Within GGA-PBEsol, Ti2Mo2C3 (R3m) (+1% biaxial strain in the (0001) plane) is found to have an a-axis length of 3.047 Å, a unit cell dimension c of 29.51 Å, a density ρ of 6.795 g cm⁻³, a mean nearest-neighbour (NN) spacing of 2.119 Å, a shortest Mo–neighbor distance in the first coordination shell of 2.143 Å and a largest Mo–ligand distance in the first coordination shell of 2.216 Å. MoSnS2Se2 (No. 187) (pressure: 6 GPa) was studied in PBE+D3(BJ), where its a-axis length equals 3.367 Å, its unit cell dimension c equals 11.48 Å, its density ρ equals 6.434 g cm⁻³, its mean nearest-neighbour (NN) spacing equals 2.537 Å and its mean distance between the molybdenum site and the 6 closest atoms equals 2.533 Å. Within r²SCAN, Ge3Si5 (No. 38) ((001) plane strained biaxially by +3%) is found to have an a-axis length of 4.022 Å, a b lattice parameter of 8.036 Å, a unit cell dimension c of 10.78 Å, a density ρ of 3.414 g cm⁻³, a mean nearest-neighbour (NN) spacing of 2.407 Å and a shortest Ge–neighbor distance in the first coordination shell of 2.418 Å. Cs4TiGeCl12 (No. 166) (pressure: 2 GPa) was studied in GGA-PBE, where its a-axis length equals 7.135 Å, its unit cell dimension c equals 34.92 Å, its density ρ equals 3.487 g cm⁻³, its mean nearest-neighbour (NN) spacing equals 2.615 Å, its shortest Cl–neighbor distance in the first coordination shell equals 2.329 Å and its largest Cl–ligand distance in the first coordination shell equals 2.355 Å. Within GGA-PBEsol, SnGe3Si2N8 (Pm) (+2.4% uniaxial strain along [100]) is found to have an a-axis length of 8.218 Å, a b lattice parameter of 3.068 Å, a unit cell dimension c of 8.023 Å, a density ρ of 4.811 g cm⁻³, a mean nearest-neighbour (NN) spacing of 1.802 Å and a shortest Si–neighbor distance in the first coordination shell of 1.739 Å. Hf2IrAgSn2 (No. 160) (under uniaxial strain of +1.6% in the [1-100] direction) was studied in LDA, where its a-axis length equals 4.501 Å, its unit cell dimension c equals 21.66 Å, its density ρ equals 11.85 g cm⁻³, its mean nearest-neighbour (NN) spacing equals 2.673 Å, its shortest Sn–neighbor distance in the first coordination shell equals 2.697 Å and its largest Sn–ligand distance in the first coordination shell equals 3.161 Å. Within GGA-PBE, Co3PdSi4 (No. 146) is found to have an a-axis length of 6.389 Å, a unit cell dimension c of 7.957 Å, a density ρ of 7.005 g cm⁻³, a mean nearest-neighbour (NN) spacing of 2.349 Å, a shortest Co–neighbor distance in the first coordination shell of 2.337 Å and a largest Co–ligand distance in the first coordination shell of 2.818 Å. Within GGA-PBEsol, Mg2Zn3O5 (No. 160) is found to have an a-axis length of 3.230 Å, a unit cell dimension c of 39.42 Å, a density ρ of 4.543 g cm⁻³ and a mean nearest-neighbour (NN) spacing of 1.972 Å. Within r²SCAN, ScGaO3 (C2/m) is found to have an a-axis length of 11.11 Å, a b lattice parameter of 3.078 Å, a unit cell dimension c of 6.711 Å, a density ρ of 4.878 g cm⁻³, a mean nearest-neighbour (NN) spacing of 1.958 Å and a conventional-cell β of 105.2 degrees. Ca2CuCo2O5 (No. 5) was studied in PBE+U, where its a-axis length equals 17.20 Å, its b lattice parameter equals 4.277 Å, its unit cell dimension c equals 3.304 Å and its conventional-cell β equals 100.0 degrees. Within GGA-PBEsol, InAlN2 (Cm) (+0.8% biaxial strain in the (001) plane) is found to have an a-axis length of 12.27 Å, a b lattice parameter of 3.330 Å, a unit cell dimension c of 7.871 Å, a density ρ of 5.445 g cm⁻³, a mean nearest-neighbour (NN) spacing of 1.963 Å and a shortest Al–neighbor distance in the first coordination shell of 1.852 Å. When unstrained MnO (Fm-3m) is measured, the density is 5.39 g/cm³ (single crystal, 298 K). MnO (No. 119) ((001) plane strained biaxially by -0.75%) was studied in LDA, where its a-axis length equals 3.246 Å, its unit cell dimension c equals 4.277 Å, its density ρ equals 5.229 g cm⁻³, its mean nearest-neighbour (NN) spacing equals 1.943 Å, its shortest O–neighbor distance in the first coordination shell equals 1.943 Å and its largest O–ligand distance in the first coordination shell equals 1.943 Å. NbWSi4 (P21/m) (+2.4% biaxial strain in the (001) plane) was studied in GGA-PBEsol, where its a-axis length equals 4.709 Å, its b lattice parameter equals 4.679 Å, its unit cell dimension c equals 7.881 Å, its density ρ equals 7.442 g cm⁻³, its mean nearest-neighbour (NN) spacing equals 2.614 Å and its shortest W–neighbor distance in the first coordination shell equals 2.609 Å. Sr2NbWO6 (No. 83) (pressure: 8 GPa) was studied in r²SCAN, where its a-axis length equals 5.591 Å, its unit cell dimension c equals 3.973 Å, its density ρ equals 7.326 g cm⁻³, its mean nearest-neighbour (NN) spacing equals 2.120 Å, its shortest O–neighbor distance in the first coordination shell equals 1.979 Å and its largest O–ligand distance in the first coordination shell equals 1.992 Å. Within GGA-PBEsol, MgCd2Zn2Te5 (No. 44) ((001) plane strained biaxially by -2%) is found to have an a-axis length of 4.358 Å, a b lattice parameter of 4.364 Å, a unit cell dimension c of 32.53 Å, a density ρ of 5.463 g cm⁻³, a mean nearest-neighbour (NN) spacing of 2.691 Å and a shortest Mg–neighbor distance in the first coordination shell of 2.758 Å. W2MoReS8 (P3m1) was studied in r²SCAN+D3(BJ), where its a-axis length equals 3.177 Å, its unit cell dimension c equals 24.56 Å, its density ρ equals 7.009 g cm⁻³, its mean nearest-neighbour (NN) spacing equals 2.399 Å, its shortest W–neighbor distance in the first coordination shell equals 2.406 Å and its largest W–ligand distance in the first coordination shell equals 2.407 Å. Ta4CN (No. 149) was studied in GGA-PBEsol, where its a-axis length equals 5.315 Å, its unit cell dimension c equals 9.825 Å, its density ρ equals 15.54 g cm⁻³, its mean nearest-neighbour (NN) spacing equals 2.155 Å, its shortest Ta–neighbor distance in the first coordination shell equals 2.153 Å and its largest Ta–ligand distance in the first coordination shell equals 2.163 Å. Within rev-vdW-DF2, MoSn2S2Se4 (No. 164) (pressure: 3 GPa) is found to have an a-axis length of 3.609 Å, a unit cell dimension c of 17.16 Å, a density ρ of 6.119 g cm⁻³, a mean nearest-neighbour (NN) spacing of 2.600 Å, a shortest Sn–neighbor distance in the first coordination shell of 2.574 Å and a largest Sn–ligand distance in the first coordination shell of 2.668 Å. KBa2V3O9 (No. 164) was studied in PBE+U, where its a-axis length equals 5.609 Å and its unit cell dimension c equals 6.806 Å. A 2D form of WMoSe4 was studied in GGA-PBE, where its a-axis length equals 3.319 Å, its b lattice parameter equals 5.749 Å, its mean nearest-neighbour (NN) spacing equals 2.543 Å, its geometric thickness (center to center of the outermost atoms) equals 3.349 Å, its shortest Se–neighbor distance in the first coordination shell equals 2.541 Å and its largest Se–ligand distance in the first coordination shell equals 2.547 Å. Measurements on HfO2 (Pbca) find a = 5.06, b = 10.017, c = 5.228 Å (diffraction, on the paper's own axes). Measurements on HfO2 (phase not stated) find a density of 10.108 g/cm³ (X-ray diffraction). Within GGA-PBEsol, orthorhombic-I HfO2 (Pbca) is found to have an a-axis length of 5.135 Å, a b lattice parameter of 5.249 Å, a unit cell dimension c of 10.07 Å, a density ρ of 10.30 g cm⁻³, a mean nearest-neighbour (NN) spacing of 2.082 Å and a shortest O–neighbor distance in the first coordination shell of 2.041 Å. Within GGA-PBE, Co2AgAl3 (Cm) (at 4.5 GPa) is found to have an a-axis length of 9.112 Å, a b lattice parameter of 2.801 Å, a unit cell dimension c of 6.492 Å, a density ρ of 6.435 g cm⁻³, a mean nearest-neighbour (NN) spacing of 2.443 Å and a shortest Ag–neighbor distance in the first coordination shell of 2.502 Å. Hg3ZnTe4 (P-4m2) (+2.4% biaxial strain in the (001) plane) was studied in LDA, where its a-axis length equals 4.585 Å, its unit cell dimension c equals 12.30 Å, its density ρ equals 7.562 g cm⁻³, its mean nearest-neighbour (NN) spacing equals 2.743 Å, its shortest Zn–neighbor distance in the first coordination shell equals 2.656 Å and its largest Zn–ligand distance in the first coordination shell equals 2.656 Å. Li4CuMnO4 (No. 10) was studied in GGA-PBE, where its a-axis length equals 5.413 Å, its b lattice parameter equals 2.828 Å, its unit cell dimension c equals 6.671 Å, its density ρ equals 3.546 g cm⁻³, its mean nearest-neighbour (NN) spacing equals 1.943 Å and its conventional-cell β equals 105.4 degrees. Experimentally, MgGa2O4 (H1_1 (spinel type), Fd-3m) at ambient pressure has a = 8.3 Å (diffraction). Experimentally, MgGa2O4 (spinel, Fd-3m) at ambient pressure has a density of 5.298 g/cm³ (X-ray density). spinel MgGa2O4 (No. 227) (pressure: 3 GPa) was studied in GGA-PBEsol, where its a-axis length equals 8.320 Å, its density ρ equals 5.254 g cm⁻³, its mean nearest-neighbour (NN) spacing equals 1.968 Å, its shortest Mg–neighbor distance in the first coordination shell equals 1.958 Å, its largest Mg–ligand distance in the first coordination shell equals 1.958 Å and its ΔV/V0 equals -1.621 %. Y3GaN4 (C2/m) (at 6 GPa) was studied in GGA-PBE, where its a-axis length equals 10.98 Å, its b lattice parameter equals 3.326 Å, its unit cell dimension c equals 5.849 Å, its density ρ equals 6.164 g cm⁻³, its mean nearest-neighbour (NN) spacing equals 2.302 Å and its mean distance between the yttrium site and the 6 closest atoms equals 2.382 Å. Experimentally, Ca2SiO4 (gamma orthorhombic, Pnma) has a = 11.214, b = 6.758, c = 5.076 Å (powder, Pnma setting, X-ray diffraction, on the paper's own axes). Experimentally, unstrained Ca2SiO4 (calcio-olivine, Pnma) has a density of 2.99 g/cm³ (typical value for natural mineral). Within GGA-PBEsol, gamma-Ca2SiO4 ((100) plane strained biaxially by -2%) is found to have an a-axis length of 11.44 Å, a b lattice parameter of 6.593 Å, a unit cell dimension c of 4.970 Å, a density ρ of 3.052 g cm⁻³, a mean nearest-neighbour (NN) spacing of 1.830 Å and a shortest Si–neighbor distance in the first coordination shell of 1.628 Å. Within PBE+U, Ba2NiGaF9 (No. 4) is found to have an a-axis length of 5.706 Å, a b lattice parameter of 7.525 Å, a unit cell dimension c of 9.057 Å and a conventional-cell β of 91.50 degrees. Hf3TiN4 (No. 221) was studied in GGA-PBEsol, where its a-axis length equals 4.436 Å, its density ρ equals 12.16 g cm⁻³ and its mean nearest-neighbour (NN) spacing equals 2.218 Å. Within GGA-PBE, MgCdZn2O4 (No. 156) is found to have an a-axis length of 3.363 Å, a unit cell dimension c of 10.96 Å, a density ρ of 5.127 g cm⁻³ and a mean nearest-neighbour (NN) spacing of 2.017 Å. As measured, Sr3NSb (Pm-3m) has a = 5.173 Å (cubic antiperovskite). Within GGA-PBE, antiperovskite Sr3NSb (No. 221) is found to have an a-axis length of 5.214 Å, a density ρ of 4.669 g cm⁻³ and a mean nearest-neighbour (NN) spacing of 2.823 Å. Within rev-vdW-DF2, AlBN2 (No. 51) (pressure: 3 GPa) is found to have an a-axis length of 6.272 Å, a b lattice parameter of 2.735 Å, a unit cell dimension c of 5.011 Å, a density ρ of 2.543 g cm⁻³, a mean nearest-neighbour (NN) spacing of 1.538 Å and a shortest N–neighbor distance in the first coordination shell of 1.435 Å.